phonons alone in r2SCAN, at 300 K predicts that the Dy-Ga compound DyGa3 (Pm-3m, no. 221) has an electron MFP at 300 K (r²SCAN, incl. SOC correction if any) of 6.8 nm and an intrinsic (phonon-limited) resistivity ρe-ph at T = 300 K (r²SCAN plus SOC correction, if any) of 15.64 μΩ cm. DFT-r2SCAN predicts that Zr6ON2 (P42/mnm) has an E_form of -1.57 eV per atom. DFT-r2SCAN gives a (11-21)-oriented surface of hafnium iron germanide (HfFeGe) (P-62m, no. 189) a surface energy σ of 1.85 J m⁻². DFT-r2SCAN predicts that the Y-Pd-Zn compound Y3Pd2Zn9 (Immm, no. 71) has a bulk modulus of 95 GPa. r2SCAN+rVV10 predicts that rubidium copper iodide (Rb5CuI4) (I4/mmm, no. 139) has a total magnetic moment per atom of 0.00 μ_B/atom. DFT-PBEsol predicts that a (010)-oriented surface of Ca-Cu-In compound CaCuIn2 (Cmcm, no. 63) has a workfunction of 3.04 eV. r2SCAN+rVV10 predicts that Rb2Ba(CO3)2 (R-3m) has a density ρ of 3.84 g/cc, an energy relative to the most stable decomposition products of 29 meV per atom and a cohesive energy (E_coh) of 5.47 eV per atom. DFT-HSE06 gives ordered CaSn0.5Si0.5As2 (I-4, no. 82) a calculated minimum vertical gap between the valence and conduction bands of 1.68 eV. Eliashberg theory (on r2SCAN's linear response, with PBEsol's spin-orbit correction) gives gold titanium telluride (Au3TiTe4) (P-43m, no. 215) a linear specific heat coefficient γel (r2SCAN, incl. any SOC correction) of 23.13 mJ/(mol K²), an anisotropic Eliashberg Tc (r2SCAN, with any spin-orbit correction) of 2.2 K, a λe-ph of 0.75, a superconducting Tc within the isotropic approximation to Eliashberg theory of 2.1 K, a r2SCAN London penetration depth λL in the clean limit, including any SOC correction of 112 nm and a clean-limit coherence length (r2SCAN, with any SOC correction) of 110 nm. DFT-r2SCAN gives the Y-Sc-Zn compound YSc2Zn (Pnma, no. 62) a bulk modulus of 53 GPa. DFT-r2SCAN gives manganese palladium gallium antimonide (Mn2Pd4GaSb) (P4/mmm, no. 123) a maximum magnetic moment on an individual atom of 4.24 μ_B, a saturation magnetization of 0.80 T, a magnitude of the spin polarization at the Fermi level of 7 % and an energy gain of the FM state over the most stable alternative spin configuration of 8 meV per magnetic atom. DFT-r2SCAN predicts that CoSb2O6 (P42/mnm) has a V/N of 11.3 Å³ per atom. Experimentally, it has a volume of 11.14 Å³/atom (diffraction). DFT-r2SCAN predicts that Ba4ZnO (Cmcm) has a density ρ of 3.87 g/cc, an energy relative to the most stable decomposition products of 48 meV per atom, a cohesive energy (E_coh) of 3.03 eV per atom and an electronic density of states at the Fermi level N(EF) of 0.53 per eV per atom. DFT-r2SCAN predicts that ordered TbGe0.25Si0.75 (Pmm2, no. 25) has a V/N of 22.1 Å³ per atom. DFT-r2SCAN predicts that copper niobium oxide (CuNbO3) (C2/m, no. 12) has a density ρ of 4.93 g/cc, an energy relative to the most stable decomposition products of 32 meV per atom and a cohesive energy (E_coh) of 5.91 eV per atom. Boltzmann equation in r2SCAN+rVV10 predicts that ScInTe2 (R-3m) (remark: without scattering by electrons) has a max-to-min anisotropy ratio of the phonon thermal conductivity at 300 K from r²SCAN BTE calculations of 1.49, a lattice thermal conductivity along the least conductive direction at 300 K (BTE, r2SCAN) of 1.07 W/mK and a r²SCAN+rVV10 κl,avg at T = 300 K of 1.41 W/mK. perturbation theory (r2SCAN) predicts that ordered MgSe0.5S0.5 (R-3m, no. 166) (temperature: 900, bands: hse06, carriers: electrons, doping: 19) has an ε_inf specified in the AMSET settings of 5.3. r2SCAN+rVV10, for the best-conducting or the mean polarisation predicts that AgSbTe2 (R-3m) has a ħω at interband Im ε = 1 (best-conducting or mean polarization) of 0.73 eV. DFT-r2SCAN gives the Ba-Zn-Ga compound BaZnGa (P-6m2, no. 187) a V/N of 28.6 Å³ per atom. DFT-r2SCAN predicts that ordered Sn0.25Si0.75O2 (P3221, no. 154) has a V/N of 13.8 Å³ per atom. DFT-r2SCAN gives CdGaSbTe (R3m) a LTC in the direction of easiest heat flow at 300 K from the phonon Boltzmann equation at the r2SCAN level of 7.90 W/mK. DFT-HSE06 gives Ag2ZnSnS4 (I-42m) a calculated minimum vertical gap between the valence and conduction bands of 1.35 eV. r2SCAN, Reuss's bound at 300 K predicts that MnP-type NiGe has a bulk modulus (Reuss bound) at 300 K calculated with r²SCAN of 138.3 GPa. AMSET without the carriers' screening of phonons (r2SCAN's bands fitted to HSE06's, with spin-orbit coupling) gives In2S3 (R-3c) an electron mobility at 900 K (AMSET) of 89 cm2/V·s, an n-type PF_max at 900 K calculated with AMSET of 4.2 μW/(cm K²), a S (AMSET, ne = 10¹⁹ cm⁻³, T = 900 K) of -177 μV/K, a ZT at optimal n-type doping (T = 900 K, assumed κL) of 0.29, an AMSET-calculated n-type mobility at 900 K along the axis with the second-highest mobility of 89 cm2/V·s and a Fröhlich scattering rate for electrons in the pristine material at 900 K of 144.1 per ps. DFT-r2SCAN gives titanium indium antimonide (Ti5In2Sb) (I4/mmm, no. 139) a total magnetic moment per atom of 0.00 μ_B/atom. DFT-HSE06 gives Mg5OS4 (I-4m2, no. 119) a calculated bandgap energy of 4.51 eV. DFT-r2SCAN gives strontium vanadium oxide (SrV3O7) (Pmmn, no. 59) a total magnetic moment per atom of 0.00 μ_B/atom. G0W0@r2SCAN gives yttrium zirconium silicide (Y4ZrSi3) (P-31m, no. 162) a G0W0 quasiparticle lifetime of electrons 2 eV above the Fermi level of 4.5 fs, an inelastic mean free path of electrons at 2 eV from one-shot GW of 1.1 nm, an inelastic mean free path of electrons at 5 eV from one-shot GW of 0.3 nm, a G0W0 hole lifetime at 2 eV of 4.6 fs and a G0W0 hole inelastic mean free path at 2 eV of 1.0 nm. DFT-r2SCAN predicts that Ti3GaC (Pm-3m) has an E_form of -0.70 eV per atom. DFT-r2SCAN predicts that TaV2W2Si10 (I4/mmm) has a total magnetic moment per atom of 0.00 μ_B/atom. DFT-r2SCAN predicts that hafnium titanium oxide (Hf2TiO6) (P42/mnm, no. 136) has a total magnetic moment per atom of 0.00 μ_B/atom. DFT-r2SCAN gives a (211)-oriented surface of Th-Rh-Cd compound ThRhCd2 (Fm-3m, no. 225) (remark: perhaps lowered by a distortion) a surface energy σ of 0.16 J m⁻².